Calculated properties

TaRuSi [No. 62]
functional: optB86b-vdW
computed band gap: 0.00 eV
expt.: TaRuSi (Ima2): band gap = 0 eV (a metal, no gap)

diopside (calcium magnesium metasilicate)
functional: DD-RSH-CAM
computed band gap: 9.25 eV

Bi2Ti2O7 [P21]
functional: r2SCANh
computed band gap: 3.73 eV
expt.: Bi2Ti2O7 (Fd-3m): band gap = 3.0 eV

ZnGa₂Te₂Se₂ [No. 5]
functional: DD-r2SCANH with spin-orbit coupling
computed band gap: 1.78 eV

LaInN₂ [No. 166]
functional: r2SCAN meta-GGA
computed band gap: 1.40 eV

Sn₄Sb [No. 164]
functional: r2SCAN meta-GGA
computed band gap: 0.00 eV

CsMgH3 [R-3m]
functional: HSE06 hybrid DFT
computed band gap: 3.67 eV

Ge₂Te [No. 63]
functional: HSE06 hybrid DFT
computed band gap: 0.00 eV

Ca2PbSiO4I2 [P-1]
functional: HSE06 hybrid DFT
computed band gap: 4.68 eV

diphosphorus trisulfide [No. 14]
functional: HSE06 hybrid DFT
computed band gap: 3.14 eV

Si₂(CN₂)N₂ [No. 41]
functional: HSE06 hybrid DFT
computed band gap: 5.77 eV

Fe₇Ga₅Al₁₉ [No. 6]
functional: DD-r2SCANH with spin-orbit coupling
computed band gap: 0.43 eV